Computed values

1. pyrochlore neodymium zirconate: vdW-DF2 volume per atom 14.8 A^3/atom; vs measured: volume 13.86 Å³/atom (diffraction)
2. SnP2S6 (#146): optB86b-vdW volume per atom 22.6 A^3/atom
3. LaIn3 (#221): r2SCAN+rVV10 volume per atom 26.6 A^3/atom
4. ErPt2 (Fd-3m): DFT-PBEsol volume per atom 18.0 A^3/atom; vs measured: volume 18.11 Å³/atom (diffraction)
5. vacancy-ordered double perovskite cesium hexabromotellurate (#225): r2SCANh volume per atom 37.5 A^3/atom; vs measured: volume 35.71 Å³/atom (diffraction)
6. Lu5Ge3 (#193): LAK volume per atom 23.4 A^3/atom
7. α-cobalt iodide: MS2 volume per atom 32.4 A^3/atom
8. CaC2-type gadolinium dicarbide: DFT-PBE volume per atom 14.6 A^3/atom
9. Li2Pd3B (#212): revPBE volume per atom 13.5 A^3/atom; vs measured: volume 12.83 Å³/atom (diffraction)
10. tetragonal CsAuCl3 perovskite: vdW-DF3-opt2 volume per atom 29.2 A^3/atom; vs measured: volume 30.49 Å³/atom (diffraction)
11. Cu2MnAl Heusler alloy (Fm-3m): r2SCANh volume per atom 13.0 A^3/atom; vs measured: volume 13.17 Å³/atom (diffraction)
12. Mn2Al3Si3O11(OH)3 (P21/m): r2SCAN0 volume per atom 8.9 A^3/atom; vs measured: volume 9.33 Å³/atom (diffraction)
13. Tl3VS4 (I-43m): DFT-PBEsol volume per atom 25.8 A^3/atom; vs measured: volume 26.41 Å³/atom (diffraction)
14. zinc-blende CuCl (F-43m): BEEF-vdW volume per atom 20.9 A^3/atom; vs measured: volume 19.90 Å³/atom (diffraction)
15. SrIn2O4 (strontium indate) (#62): rVV10 volume per atom 13.9 A^3/atom; vs measured: volume 13.10 Å³/atom (diffraction)
16. ScCo2 (Fd-3m): revPBE volume per atom 14.0 A^3/atom; vs measured: volume 13.63 Å³/atom (diffraction)
17. rhombohedral perovskite praseodymium aluminate: HSEsol volume per atom 10.5 A^3/atom; vs measured: volume 10.78 Å³/atom (diffraction)
18. Tl2Hg3Te4 (#15): revPBE (remark: it relaxed far from the starting structure) volume per atom 52.4 A^3/atom; vs measured: volume 31.42 Å³/atom (293 K, diffraction)
19. Th2S3 (thorium sesquisulfide) (#62): DFT-PBE volume per atom 23.3 A^3/atom; vs measured: volume 23.61 Å³/atom (diffraction)
20. Er2CdS4 spinel: HSE06+D3 volume per atom 23.9 A^3/atom; vs measured: volume 24.42 Å³/atom (diffraction)
21. Heusler Ru2TiSn (Fm-3m): MS2 volume per atom 15.1 A^3/atom
22. Cu2ZnSnSe4 (I-42m): RPBE volume per atom 24.9 A^3/atom; vs measured: volume 22.93 Å³/atom (diffraction)
23. AgInTe2 (I-42d): DFT-HSE06 volume per atom 34.2 A^3/atom; vs measured: volume 33.02 Å³/atom (diffraction)
24. FeBr2 (P-3m1): vdW-DF3-opt2 volume per atom 23.8 A^3/atom; vs measured: volume 25.63 Å³/atom (293 K, diffraction)
25. Na2In2SiS6 (Cc): DFT-r2SCAN volume per atom 25.3 A^3/atom; vs measured: volume 24.43 Å³/atom (293 K, diffraction)
26. wolframite-type zinc tungstate: revPBE volume per atom 11.8 A^3/atom; vs measured: volume 11.03 Å³/atom (diffraction)
27. HoMnO3 (P63cm): DFT (LDA) volume per atom 11.5 A^3/atom; vs measured: volume 12.43 Å³/atom (diffraction)
28. Tb4GaSbS9 (#41): RPBE volume per atom 23.4 A^3/atom; vs measured: volume 21.94 Å³/atom (293 K, diffraction)
29. CaI2 (calcium iodide) (#164): DFT-PBE volume per atom 46.9 A^3/atom
30. RbAuI3 (#12): DFT-PBE volume per atom 44.6 A^3/atom; vs measured: volume 40.85 Å³/atom (295 K, diffraction)
31. PdCrO2 (#166): DFT-r2SCAN volume per atom 11.2 A^3/atom
32. B4 zinc(II) oxide: PBE0 volume per atom 11.9 A^3/atom; vs measured: volume 11.90 Å³/atom (293 K, diffraction)